DFT results

Crystal, Space group, System, measured, Theory, Calculated band gap Eg [eV]
CdZn3S3Se, P3m1, -, -, HLE16, 2.79
ZnAl2Se2S2, P2, -, -, DD-RSH-CAM, 3.95
Au7Sn, Fm-3m, -, -, HSE12s, 0.00
Zn6SeSTe4, I222, -, -, r2SCAN meta-GGA, 0.83
NiPtSn2, P-3m1, -, -, HSEsol, 0.00
ordered ZnS0.25Se0.25Te0.5, Cm, uniaxially strained by +1.5% along [010], -, WC, 0.25
TiMo5IrAg, Pmm2, -, -, DFT-LDA, 0.00
La2AlCd, P4/mmm, at the lattice parameters of La2InCd, -, TM, 0.00
LiGaS2, I-42d, -, "LiGaS2 (Pna21): optical gap 4.02 eV (at 80 K, from a Tauc plot of absorption, on a single crystal)", GW (G0W0 from r2SCAN), 4.88
In4Ga3P3As4, R3m, +1.5% uniaxial strain along [0001], -, DFT-LDA, 0.00
PdAuZn10, C2/m, -, -, HSE06 hybrid DFT, 0.00
GeSbSe3, R-3, -, -, mTASK, 0.62